Computed values

Q: What does r²SCAN give for LaNi₂Al in No. 166?
A: The interband part of Im ε(ω) at a photon energy of 3 eV is 11 and the interband part of Im ε(ω) at a photon energy of 5 eV is 5.7.

Q: What does r²SCAN give for BaMg₂AgSi in No. 107?
A: The density of electronic states at ε_F is 0.41 per eV per atom.

Task: estimate the r²SCAN result for Pd₄In₃Al in No. 146.
Answer: unscreened Drude plasma frequency ħω_p 5.02 eV, first (lowest) plasmon energy 12.15 eV, plasmonic quality factor −ε_1/ε_2 at 633 nm 0.22, absorptance averaged over the solar spectrum in the opaque limit 38 %, daylight transmission at 10 nm thickness 24 % and spectral extent of optical hyperbolicity 0.00 eV

Q: What does r²SCAN give for Li₂CrPoO₆ in No. 146?
A: The E_f is -1.65 eV per atom.

Task: estimate the r²SCAN result for Mg2Ga2Al3 in Cmmm.
Answer: average atomic basin volume of magnesium from Bader analysis 6.3 Å³, average atomic basin volume of gallium from Bader analysis 24.7 Å³ and average atomic basin volume of aluminum from Bader analysis 20.4 Å³

Q: What does r²SCAN give for γ-bismuth triborate in No. 14?
A: The shear elastic modulus is 112 GPa, the Young modulus is 267 GPa, the Poisson ratio (ν) is 0.19, the calculated density is 6.17 g/cm^3, the bulk modulus (K) is 143 GPa and the universal elastic anisotropy (A_U) is 0.24.
As measured, BiB3O6 (C2) has a bulk modulus of 38 GPa (high-pressure powder XRD). As measured, BiB3O6 (α, C2) has a density of 5.033 g/cm³ (single crystal).

Q: What does r²SCAN give for PaSc₂Fe₂ in No. 71?
A: The minimum Fe–Fe interatomic distance is 2.27 Å, the shortest Pa–Fe bond length is 2.44 Å and the shortest Sc–Fe bond length is 2.76 Å.

Task: estimate the r²SCAN result for MgPt₆Al₅ in No. 12.
Answer: shear elastic modulus 56.0 GPa, Young modulus 153 GPa, Poisson ratio (ν) 0.36, calculated density 12.6 g/cm^3, bulk modulus (K) 185 GPa and universal elastic anisotropy (A_U) 2.6

Q: What does r²SCAN give for ScRhIrGa in No. 47?
A: The E_f is -0.94 eV per atom.

Task: estimate the r²SCAN result for LaGaO₃ (lanthanum gallate) in No. 74.
Answer: VB1–VB2 splitting 0.12 eV

Q: What does r²SCAN give for ErPdTl in No. 189?
A: The interband part of Im ε(ω) at a photon energy of 0.5 eV is 30, the interband part of Im ε(ω) at a photon energy of 0.75 eV is 30, the interband part of Im ε(ω) at a photon energy of 1 eV is 38, the interband part of Im ε(ω) at a photon energy of 1.25 eV is 26, the interband part of Im ε(ω) at a photon energy of 1.5 eV is 25 and the interband part of Im ε(ω) at a photon energy of 2 eV is 20.

Q: What does HSE give for Li3Co3CrO8 in C2/m?
A: The max abs(m) in Cr atomic spheres is 1.72 Bohr magnetons.